{"formula": "Ta2TiN3", "sg": "Cm, No. 8", "xc": "PET-OMAD-S (machine-learned potential)", "Hill shear modulus [GPa]": 199.3, "Hill-averaged Young's modulus [GPa]": 487.6, "VRH Poisson's ratio": 0.223, "longitudinal sound velocity vl (polycrystalline) [km/s]": 6.772, "transverse wave speed cT in a polycrystalline solid [km/s]": 4.042, "θD from the mean sound velocity [K]": 613.1}
{"formula": "In6GaAs7", "sg": "R3m", "xc": "PET-MAD-S 1.6 (machine-learned potential)", "Hill shear modulus [GPa]": 25.58, "Hill-averaged Young's modulus [GPa]": 66.63, "elastic tensor component C11 [GPa]": 95.25, "elastic tensor component C12 [GPa]": 39.06, "elastic tensor component C13 [GPa]": 32.61, "elastic tensor component C33 [GPa]": 107.3}
{"formula": "Pb5S2Te3", "sg": "C2/m, No. 12", "xc": "DFT-LDA", "lowest zone-centre optic mode frequency (negative when imaginary) [cm^-1]": 17.42}
{"formula": "ScZnRhO4", "sg": "Imma", "xc": "DFT (PBEsol)", "conduction-band effective mass [m_e]": 0.57}
{"formula": "Ga3AlN2P2", "sg": "P3m1, No. 156", "case": "+1.5% uniaxial strain along [11-20], other dimensions held", "xc": "r2SCAN meta-GGA", "DOS near EF (about ±0.2 eV) [states/eV per atom]": 0.059, "strain energy per atom [meV/atom]": 1.994, "uniaxial tensile stress (negative in compression) [GPa]": 2.702}
{"formula": "GaAsS4", "sg": "I-4, No. 82", "xc": "r²SCAN+D4", "ΔEf [eV per atom]": -0.42}
{"formula": "Cs2PdH4", "sg": "P42/mnm", "xc": "B3PW91", "theoretical VBM–CBM gap [eV]": 4.63}
{"formula": "NiPtCu8", "sg": "P4/m", "case": "+0.8% biaxial strain in the (001) plane", "xc": "HSE06 hybrid DFT", "remark": "doubtful", "DOS near EF (about ±0.2 eV) [states/eV per atom]": 0.293}
{"formula": "Ta3V2W", "sg": "Cmmm, No. 65", "xc": "r2SCAN meta-GGA", "remark": "without LO-TO splitting", "ω_max(Γ) [cm^-1]": 241}
{"formula": "NaBrF2", "sg": "P63/mmc, No. 194", "case": "-1.5% uniaxial strain along [0001]", "xc": "rSCAN", "mean atomic volume [Å³/atom]": 17.7}
{"formula": "MgRu2B2", "sg": "P4/mbm, No. 127", "xc": "DFT (PBEsol)", "ΔEf [eV per atom]": -0.26}
{"formula": "AuSbSe2", "sg": "R-3m, No. 166", "case": "on the lattice of AuIrSe2", "xc": "r2SCAN meta-GGA", "theoretical minimum vertical band gap [eV]": 0.926}
{"formula": "CdHgTeSe", "sg": "Cm, No. 8", "case": "on the lattice of MgHgTeSe", "xc": "r2SCAN meta-GGA", "lowest zone-centre optic mode frequency (negative when imaginary) [cm^-1]": 15.03}
{"formula": "cassiterite (tin dioxide)", "case": "+3% shear strain between [100] and [001]", "xc": "vdW-DF-C09", "strain energy per atom [meV/atom]": 2.858, "shearing stress (τ) [GPa]": 2.365}
{"formula": "Ga4Al2PSb5", "sg": "P3m1", "xc": "r²SCAN0", "theoretical VBM–CBM gap [eV]": 1.03}
{"formula": "K3AuSe2", "sg": "R-3c", "xc": "r2SCAN meta-GGA", "lowest zone-centre optic mode frequency (negative when imaginary) [cm^-1]": 47.48, "ε∞ (isotropic average)": 3.548, "n_avg (long-wavelength limit, mean over directions)": 1.884, "ne − no": 0.378}
{"formula": "In3P2", "sg": "R-3m, No. 166", "xc": "r²SCAN+D3(BJ)", "mean atomic volume [Å³/atom]": 22.0}
{"formula": "Lu2Ru3Pt", "sg": "R-3m, No. 166", "xc": "r2SCAN meta-GGA", "bulk elastic modulus [GPa]": 192}
{"formula": "BaFeSeO6", "sg": "P312, No. 149", "case": "on the lattice of BaFeTeO6", "xc": "SevenNet-l3i5 (machine-learned potential)", "lowest zone-centre optic mode frequency (negative when imaginary) [cm^-1]": 74.02}
{"formula": "Cd3Sb2", "sg": "P-3m1", "case": "on the lattice of In3Sb2", "xc": "DFT (PBEsol)", "DOS near EF (about ±0.2 eV) [states/eV per atom]": 0.498, "polarization-averaged intraband plasma energy [eV]": 3.824, "free-carrier plasma energy in the ab plane [eV]": 3.918, "free-carrier plasma energy in the c direction [eV]": 3.629, "ρ × λ (directional average) [10⁻¹⁶ Ω m²]": 20.77, "resistivity–mean free path product in the basal plane [10⁻¹⁶ Ω m²]": 19.88}
{"formula": "Cs2NaLiZn2O4", "sg": "Cm, No. 8", "xc": "PBE0-1/3+SOC", "theoretical VBM–CBM gap [eV]": 5.00}
{"formula": "laitakarite (Bi4Se3)", "sg": "R-3m, No. 166", "case": "-3% uniaxial strain along [1-100]", "xc": "r²SCAN+D3(BJ)-ATM", "strain energy per atom [meV/atom]": 3.791, "uniaxial tensile stress (negative in compression) [GPa]": -1.196}
{"formula": "sodium auride", "sg": "Fm-3m, No. 225", "xc": "DFT-LDA", "theoretical VBM–CBM gap [eV]": 0.70}
{"formula": "Zr2Ru3PtSi3", "sg": "Amm2", "xc": "DFT (PBEsol)", "DOS near EF (about ±0.2 eV) [states/eV per atom]": 0.608, "Hill shear modulus [GPa]": 89.01, "Hill-averaged Young's modulus [GPa]": 235.6, "VRH Poisson's ratio": 0.323, "longitudinal sound velocity vl (polycrystalline) [km/s]": 5.999, "transverse wave speed cT in a polycrystalline solid [km/s]": 3.065}
{"formula": "Cs2GeCl2I2", "sg": "I4/mmm", "case": "on the lattice of Cs2SnCl2I2", "xc": "r2SCAN meta-GGA", "remark": "without LO-TO splitting", "ω_max(Γ) [cm^-1]": 140}
{"formula": "Cr2PtAu5", "sg": "I4/mmm, No. 139", "xc": "rVV10", "DOS near EF (about ±0.2 eV) [states/eV per atom]": 0.536, "spin polarisation in the vicinity of the Fermi level [%]": 59.76, "maximum site-projected spin moment [Bohr magnetons]": 3.716}
{"formula": "ZrCoNi4", "sg": "F-43m, No. 216", "case": "at 2.5 GPa", "xc": "HSE12s", "remark": "doubtful: the run may have ended in a false, metastable or unconverged electronic or spin state", "net spin moment [μB/atom]": 0.64}
{"formula": "copper thiophosphate", "sg": "Pmn21, No. 31", "xc": "r2SCAN meta-GGA", "lattice constant a [angstrom]": 7.221, "length of lattice vector b [angstrom]": 6.290, "cell length c [angstrom]": 6.038, "theoretical density [g/cm^3]": 4.237, "mean NN distance [angstrom]": 2.155, "min. S–1NN distance [angstrom]": 2.081, "experiment": "a = 7.289, b = 6.334, c = 6.083 Å (single crystal, 296 K, single-crystal XRD, on the paper's own axes)"}
{"formula": "CaAgIn", "sg": "I4/mmm, No. 139", "xc": "DFT (PBEsol)", "ΔEf [eV per atom]": -0.36}
{"formula": "TiPt5P", "sg": "P4/mmm, No. 123", "xc": "HSE06 hybrid DFT", "lowest zone-centre optic mode frequency (negative when imaginary) [cm^-1]": 71.68}
{"formula": "Lu4Te5S", "sg": "Pm, No. 6", "xc": "PET-MAD-S 1.6 (machine-learned potential)", "bulk elastic modulus [GPa]": 35}
{"formula": "CdGa2", "sg": "I41/amd, No. 141", "xc": "r2SCAN meta-GGA", "mean atomic volume [Å³/atom]": 20.2}